Calculated properties

crystal & space group & case & method & atomic volume [Å^3/atom] & experiment \\
\hline
zinc aluminum selenide & #121 & +2% biaxial strain parallel to (110) & PBEsol & 24 & unstrained ZnAl2Se4 (I-4): volume = 23.58 Å³/atom (diffraction) \\
PtIn$_6$ & #123 & - & SevenNet-0 (machine-learned potential) & 26 & - \\
Cu$_2$CdPbS$_2$Te$_2$ & #42 & external pressure of 2 GPa & r2SCAN & 25 & - \\
CuAl2-type Ta$_2$Ni & #140 & +1.5% biaxial strain parallel to (001) & BEEF-vdW & 16 & unstrained Ta2Ni (I4/mcm): volume = 15.69 Å³/atom (diffraction) \\
CaGa$_2$Se$_2$Te$_2$ & #66 & - & HSE06 & 29 & - \\
GaAl$_2$PAs$_2$ & #119 & +1.2% biaxial strain parallel to (001) & r2SCAN & 22 & - \\
MgCu$_2$SnS$_4$ & #111 & - & MS-PBEl & 21 & - \\
Hf$_6$NiSb$_2$ & #189 & - & PBEsol & 20 & - \\
YTiNO2 & I212121 & - & TM & 12 & - \\
Ni$_3$S & #63 & - & r2SCAN & 12 & - \\
AuPt$_2$ & #164 & - & LDA & 15 & - \\
zinc(II) selenide & #136 & - & rev-vdW-DF2 & 25 & ZnSe (F-43m): volume = 22.55 Å³/atom (diffraction) \\
AuMgCuZn & #216 & - & PBEsol & 15 & - \\
Ga$_2$TaAsO$_8$ & #65 & -3.6% biaxial strain parallel to (010) & r2SCAN & 10 & - \\
LiPS & P21/m & - & r²SCAN+rVV10 & 19 & - \\
Ti$_3$ReCo$_2$ & #123 & - & LDA & 13 & - \\
Mg4TaNbN6 & C2 & - & PET-OMAD-S (machine-learned potential) & 12 & - \\
WC-type molybdenum phosphide & - & - & r2SCAN & 14 & volume = 14.35 Å³/atom (diffraction) \\
TaMo$_4$ & #166 & - & PET-OMat-S (machine-learned potential) & 16 & - \\
ScNi5Al4 & P4/mmm & - & r²SCAN+rVV10 & 12 & - \\
ordered Ba$_{0.25}$Ca$_{0.75}$AgSn & #5 & - & PBEsol & 25 & - \\
NaCu$_3$S$_2$ & #164 & - & PBEsol & 20 & - \\
RuW$_3$CN$_3$ & #38 & - & PBEsol & 10 & - \\
In$_2$TeN & #123 & - & MS-B86bl & 22 & - \\
tetragonal CHN & #107 & - & PET-OMAD-S+D3(BJ) (machine-learned potential) & 12 & - \\
KScS$_2$ & #166 & - & LDA & 21 & volume = 22.76 Å³/atom (292 K, diffraction) \\
VNb$_5$N$_6$ & #189 & - & r²SCAN+D3(BJ) & 10 & - \\
InSbSnS & R3m & - & r2SCAN & 31 & - \\
titanium orthosilicate & #216 & - & mBEEF & 20 & - \\
monoclinic CaSi$_2$O$_5$ & - & - & r²SCAN+rVV10 & 10 & volume = 10.00 Å³/atom (diffraction) \\
silver aluminum oxide & #122 & - & vdW-DF2 & 14 & AgAlO2 (P63/mmc): volume = 11.09 Å³/atom (diffraction) \\
NiAs-type titanium arsenide & #194 & - & PBEsol & 17 & - \\